Within r2SCAN, zinc-blende magnesium selenide (space group #216) (biaxial ε∥ = -2.25%, (110) plane) is found to have a mean atomic volume of 25.6 Å3/atom.
Within r2SCAN+D3(BJ)-ATM, ordered Hf0.75Ti0.25Sn2 (space group #89) is found to have a mean atomic volume of 24.8 Å3/atom.
ordered In0.25Ga0.75P0.25As0.75 (space group #38) was studied in GFN1-xTB (tight binding), where its mean atomic volume equals 24.0 Å3/atom.
L12 TiPd3 (space group Pm-3m) (+3% uniaxial strain along [111]) was studied in CHGNet 0.3.0 (machine-learned potential), where its mean atomic volume equals 15.4 Å3/atom. When unstrained TiPd3 (Pm-3m) is measured, the volume is 13.94 Å³/atom (diffraction).
Within SevenNet-l3i5 (machine-learned potential), LiCd2AlSe4 (space group #82) (at a pressure of 8 GPa) is found to have a mean atomic volume of 22.9 Å3/atom.
rock-salt gallium(III) nitride was studied in PET-MAD-S 1.6 (machine-learned potential), where its mean atomic volume equals 9.4 Å3/atom. As measured, GaN (P63mc) has a volume of 11.52 Å³/atom (diffraction).
Ba2Lu2O5 (space group #123) (biaxial ε∥ = -3%, (001) plane) was studied in MACE-MPA-0 (machine-learned potential), where its mean atomic volume equals 17.0 Å3/atom.
Within r2SCAN-L, BaPbBO3Br (space group #143) (biaxial ε∥ = -1.2%, (0001) plane) is found to have a mean atomic volume of 22.7 Å3/atom.
Within PET-OMAD-S (machine-learned potential), Ta3Tl (space group #123) is found to have a mean atomic volume of 18.6 Å3/atom.
Within HSE06+D3(BJ), ordered Ti2Sn0.5Ge0.5AsTe2 (space group #121) (at a pressure of 4.5 GPa) is found to have a mean atomic volume of 18.2 Å3/atom.
orthorhombic silver aluminum oxide (under uniaxial strain of +4.5% in the [001] direction) was studied in r2SCAN, where its mean atomic volume equals 12.9 Å3/atom. In the lab, unstrained AgAlO2 (Pna21) shows a volume of 12.73 Å³/atom (diffraction).
RbInO2 (space group R3m) was studied in optB86b-vdW, where its mean atomic volume equals 15.7 Å3/atom.
Within PBEsol, IrCuAl2 (space group #225) is found to have a mean atomic volume of 13.3 Å3/atom.
Ta2MoGa (space group #123) was studied in r2SCAN, where its mean atomic volume equals 16.5 Å3/atom.
BaAu2BP (space group I4mm) was studied in LDA, where its mean atomic volume equals 21.5 Å3/atom.
Within MACE-MPA-0 (machine-learned potential), Mg2HgZn2Se5 (space group I-4m2) (at 1.5 GPa) is found to have a mean atomic volume of 25.7 Å3/atom.
Within LDA, wurtzite magnesium sulphide (wurtzite-type initial configuration) is found to have a mean atomic volume of 21.9 Å3/atom. In experiments on MgS (Fm-3m), the volume is 17.61 Å³/atom (diffraction).
ordered AlP0.4As0.4Sb0.2 (space group #160) was studied in LDA, where its mean atomic volume equals 22.5 Å3/atom.
HfAgCu (space group P4/nmm) was studied in PBEsol, where its mean atomic volume equals 16.3 Å3/atom.
Within SG4, In4PAsBi2 (space group P-42m) is found to have a mean atomic volume of 31.8 Å3/atom.
Within r2SCAN+rVV10, rhombohedral arsenic(III) telluride (biaxial ε∥ = -0.8%, (0001) plane) is found to have a mean atomic volume of 28.1 Å3/atom. As measured, unstrained As2Te3 (C2/m) has a volume of 28.47 Å³/atom (diffraction).
Within SevenNet-l3i5 (machine-learned potential), TiNbCo4Al2 (space group #25) is found to have a mean atomic volume of 13.0 Å3/atom.
Y3C2 (space group #166) was studied in optB88-vdW, where its mean atomic volume equals 21.0 Å3/atom.
Within HSE06+D3(BJ), HfZrTiS6 (space group R3) is found to have a mean atomic volume of 20.2 Å3/atom.
Within TM, Zn5Se2Te3 (space group I-4m2) is found to have a mean atomic volume of 25.6 Å3/atom.
Within PBEsol, PtAu2 (space group #164) is found to have a mean atomic volume of 16.3 Å3/atom.
Hf2WSb (space group #123) was studied in PET-OMat-S (machine-learned potential), where its mean atomic volume equals 20.1 Å3/atom.
GaAlP2 (space group P-4m2) (at 6 GPa) was studied in TM, where its mean atomic volume equals 19.0 Å3/atom.
Within MS1, CuInC4N4 (space group #215) is found to have a mean atomic volume of 22.3 Å3/atom.
cubic manganese hexafluorozirconate (biaxial ε∥ = +1%, (001) plane) was studied in r2SCAN+rVV10, where its mean atomic volume equals 17.6 Å3/atom.
Cd4ZnS4Se (space group R3m) (+1.2% biaxial strain in the (0001) plane) was studied in PET-OMat-S (machine-learned potential), where its mean atomic volume equals 26.0 Å3/atom.
Within MACE-MPA-0 (machine-learned potential), KInO2 (space group #194) (biaxial ε∥ = +1%, (11-20) plane) is found to have a mean atomic volume of 15.4 Å3/atom.